DFT results

1. rhombohedral HgGa₄P₄Te (space group No. 160): DFT (PBEsol) average volume per atom 22.4 A^3/atom
2. SrH4O2Br2 (space group C2/m): MACE-MPA-0 (machine-learned potential) (remark: doubtful: it relaxed to a cell whose proportions differ from the given one's by over 8%) average volume per atom 21.1 A^3/atom
3. rhombohedral MgHg₂ZnTe₄ (space group No. 160): hybrid DFT (HSE06) average volume per atom 33.4 A^3/atom
4. β-MoSi₂ (space group No. 180), -1.2% equibiaxial strain in (101̄0): BEEF-vdW average volume per atom 13.2 A^3/atom; vs measured: unstrained MoSi2 (I4/mmm): volume 13.42 Å³/atom (diffraction)
5. MgRh2NiC (space group P4/mmm): HISS average volume per atom 12.0 A^3/atom
6. orthorhombic Cs₄Mg₂Cd₂As₃P (space group No. 42): hybrid DFT (HSE06) average volume per atom 31.4 A^3/atom
7. Heusler MnFe₂Si, +1.5% strain applied along the [001] axis: MS0 average volume per atom 10.5 A^3/atom; vs measured: unstrained MnFe2Si (Fm-3m): volume 10.92 Å³/atom (diffraction)
8. anti-rutile Ti₂N: HISS average volume per atom 11.9 A^3/atom; vs measured: volume 12.37 Å³/atom (diffraction)